Ti<sub>5</sub>Ru<sub>4</sub>Rh (P4/mmm) by PBEsol -> enthalpy of formation -0.76 eV per atom
CsLiCdO<sub>2</sub> (P-1) by HSE06 -> enthalpy of formation -1.30 eV per atom
Ca<sub>3</sub>NbVO<sub>8</sub> (Cm) by PBEsol -> enthalpy of formation -2.93 eV per atom
beta-molybdenum(IV) telluride by r2SCAN+D3(BJ) -> enthalpy of formation -0.28 eV per atom [measured: formation enthalpy -84 kJ/mol (powder, 298.15 K, quoted from O'Hare and Hope)]
Bi5Se8 (F-43m) by r2SCAN+D4+SOC (remark: doubtful: it includes the strain energy of another functional's geometry) -> enthalpy of formation -0.21 eV per atom
Ni<sub>2</sub>Co<sub>5</sub>Ru<sub>3</sub> (Amm2) by SevenNet-l3i5 (machine-learned potential) -> enthalpy of formation 0.10 eV per atom
BaBi<sub>2</sub>O<sub>6</sub> (P-31m) by PBEsol -> enthalpy of formation -1.43 eV per atom
Y<sub>2</sub>PdCuAl<sub>4</sub> (Amm2) by r2SCAN -> enthalpy of formation -0.69 eV per atom
Y<sub>3</sub>Ni<sub>2</sub>Zn (P4/mmm) by r2SCAN -> enthalpy of formation -0.35 eV per atom
HfSn<sub>3</sub>S<sub>4</sub>Se<sub>4</sub> (Cm), nanosheet, 1 layer by rVV10 -> enthalpy of formation -0.54 eV per atom
Ga2AsSb (I-42d) by HSE06 -> enthalpy of formation -0.34 eV per atom
CsRb<sub>3</sub>C<sub>4</sub>O<sub>4</sub> (Amm2) by PBEsol -> enthalpy of formation -0.86 eV per atom
α-lithium azide by PBEsol -> enthalpy of formation -0.20 eV per atom [measured: formation enthalpy 2.6 kcal/mol (298 K)]
Sn<sub>2</sub>AgAu<sub>3</sub>In<sub>2</sub>Bi<sub>2</sub> (P3m1) by r2SCAN -> enthalpy of formation -0.01 eV per atom
AgCuIn<sub>2</sub>Se<sub>4</sub> (I-42m) by r2SCAN -> enthalpy of formation -0.54 eV per atom
GaAlSb<sub>2</sub> (I-42d) by r2SCAN -> enthalpy of formation -0.25 eV per atom
CaTl<sub>2</sub>PbBr<sub>6</sub> (R3) by TPSS -> enthalpy of formation -1.32 eV per atom
LuScO<sub>2</sub> (R-3m) by r2SCAN+D3(BJ)-ATM -> enthalpy of formation -3.18 eV per atom
BaSr<sub>2</sub>AlO (P4/mmm) by MACE-MPA-0 (machine-learned potential) -> enthalpy of formation -1.16 eV per atom
MnPt<sub>4</sub>Ni<sub>4</sub> (I4/mmm) by HSE06 (remark: doubtful: it includes the strain energy of another functional's geometry) -> enthalpy of formation -0.35 eV per atom
ZnSnO3 (Pnma) by PBEsol -> enthalpy of formation -1.59 eV per atom
LaIrPdGa<sub>2</sub> (P4/nmm) by PBEsol -> enthalpy of formation -0.76 eV per atom
Hf<sub>4</sub>GeSi (P4/mcc) by HSE06 (remark: doubtful: it includes the strain energy of another functional's geometry) -> enthalpy of formation -0.78 eV per atom
Y2Sc5N7 (C2/m) by r2SCAN -> enthalpy of formation -2.07 eV per atom